Formula  Space group  Case  Method  Remark  Result  observed
cubic BN (boron nitride)  #216  -  r²SCAN  -  theoretical minimum direct band gap 9.502 eV  BN (hexagonal (layered), P63/mmc): smallest direct gap = 6.42 eV (film, 300 K, photocurrent excitation spectroscopy)
tetragonal ordered PbHf<sub>0.5</sub>Ti<sub>0.5</sub>O<sub>3</sub>  #99  +0.75% (100) biaxial strain  AM05  -  effective mass of electrons 0.50 mₑ  -
hexagonal BiCu<sub>3</sub>InPd  #187  -  r²SCAN  -  cell volume per atom 17.1 Å^3/atom  -
tetragonal CrO (chromium(II) oxide)  #131  +1.6% (001) biaxial strain  PBEsol0  -  maximum local spin moment 3.528 μ_B  -
cubic ordered AlSb<sub>0.25</sub>As<sub>0.75</sub>  #215  -  PBEsol  -  E<sub>form</sub> -0.33 eV/atom  -
t-selenium  -  ε_[11-20] = -1%, uniaxial  r²SCAN+D3(BJ)  -  unit-cell edge length c 5.028 Å; density 4.877 g/cm³; mean distance to the closest neighbouring atom 2.384 Å; min. Se–1NN distance 2.384 Å; distance from Se to its farthest first-shell neighbor 2.385 Å; ⟨ε<sub>⊥</sub>⟩ 0.287 %  unstrained Se (hexagonal (gray), P3121): c = 4.954 Å; unstrained Se (hexagonal, P3121): density = 4.8088 g/cm³ (299 K, X-ray density)
cubic Cs<sub>2</sub>I<sub>6</sub>LiSb  #225  under 3 GPa pressure  PBEsol  without LO-TO splitting  top zone-centre optical mode 288 cm⁻¹  -
MnCu7As4  Amm2  on the lattice of MnCu7Sb4  PBE  -  net spin moment 0.28 Bohr magnetons per atom  -
WSSe  -  sheet  LDA  -  lowest q = 0 optical phonon frequency ν<sub>opt</sub> (minus sign if imaginary) 204.7 cm⁻¹  -
GaAl7N8  Pmm2  -  r²SCAN+D4  -  theoretical minimum direct band gap 3.848 eV  -
monoclinic ordered Ge<sub>0.5</sub>Sn<sub>2.5</sub>N<sub>4</sub>  #6  -  PW91  doubtful: the gap is so narrow that the bands may be crossed or inverted  theoretical minimum direct band gap 0.128 eV  -
hexagonal ordered Hf<sub>0.5</sub>Zr<sub>0.5</sub>Ni<sub>3</sub>  #187  ε_[11-20] = +1%, uniaxial  PBEsol  -  theoretical electronic band gap 0.00 eV  -
tiemannite (mercury selenide)  -  +1.5% (001) biaxial strain  PBEsol  -  lowest q = 0 optical phonon frequency ν<sub>opt</sub> (minus sign if imaginary) 119.1 cm⁻¹  -
trigonal Cd<sub>6</sub>SeTe<sub>5</sub>  #157  +0.8% (0001) biaxial strain  PBE  -  effective mass of electrons 0.05 mₑ  -
monoclinic Si<sub>4</sub>TaW  #12  +2.4% (010) biaxial strain  PBE  -  DOS near E<sub>F</sub> (about ±0.2 eV) 0.272 states/eV per atom; strain energy per atom 18.04 meV per atom; avg. in-plane stress (+ = tension) 8.063 GPa  -
hexagonal As<sub>2</sub>Cl<sub>2</sub>NbSc  #187  -  PBE+D3(BJ)  -  cell volume per atom 19.9 Å^3/atom  -